First-principles data

CrB3 (No. 166) was studied in PBEsol+DMFT, where its largest lasting moment of a d shell in the paramagnet equals 0.175 μB, its largest instantaneous moment of a d shell equals 1.847 μB and its mass enhancement of the quasiparticles equals 1.195.
Within rVV10, C12H12I4CuN2 (No. 2) is found to have a formation energy of -0.19 eV per atom.
YPd4Cu2Si (R-3m) (+1.5% biaxial strain in the (0001) plane, other dimensions held) was studied in r2SCAN+D3(BJ)-ATM+SOC, where its density of states within about 0.2 eV of the Fermi level equals 0.447 states/eV per atom, its energy relative to the unstrained cell equals 7.076 meV/atom and its mean in-plane stress, positive in tension equals 4.845 GPa.
Within r2SCAN+D3(BJ), Ni3GeS2 (No. 194) is found to have a density of 5.863 g/cm³, a mean distance to the nearest neighbour of 2.246 Å, a lattice constant a of 3.786 Å, a lattice constant c of 14.28 Å and a mean distance from the S site to its 4 nearest neighbours of 2.294 Å.
Within r2SCAN+D3(BJ), C5H12Cl2N4OZn (No. 2) (remark: doubtful: two programs disagree under rVV10) is found to have a lattice constant a of 7.473 Å. In experiments on it, a = 7.878, b = 7.895, c = 9.16 Å (single crystal, 100 K, single-crystal X-ray diffraction, on the paper's own axes).
Zr4GaSi (No. 97) (at 3 gigapascals) was studied in HSE12, where its volume equals 19.4 Å³ per atom.
NiPtAl2 (No. 123) (+3% shear, axes [100] and [001]) was studied in hybrid DFT (HSE06), where its density of states within about 0.2 eV of the Fermi level equals 0.271 states/eV per atom, its mean Fermi velocity equals 9.846 10⁵ m/s, its energy relative to the unstrained cell equals 3.884 meV/atom and its shear stress equals 3.209 GPa.
pyrochlore Lu2Pt2O7 ((111) in-plane biaxial strain of -2.4%) was studied in DFT (r2SCAN), where its onset of strong absorption (10 per μm) equals 3.199 eV, its reflectance at 589 nm equals 22.59 %, its refractive index at 589 nm equals 2.812, its extinction coefficient at 589 nm equals 0.000, its refractive index at 193 nm equals 1.963 and its extinction coefficient at 193 nm equals 1.194.
MoF6 (No. 162) was studied in HSE06+D3(BJ), where its calculated smallest direct gap equals 5.830 eV.
BaGe2 (No. 191) was studied in hybrid DFT (HSE06) (remark: doubtful: it includes the strain energy of another functional's geometry), where its formation energy equals -0.46 eV per atom.
TiRuRhIn (No. 216) was studied in MS1, where its volume equals 15.3 Å³ per atom.
Within BEEF-vdW, W2MoCrN4 (No. 174) is found to have a net magnetic moment of 0.11 μB per atom.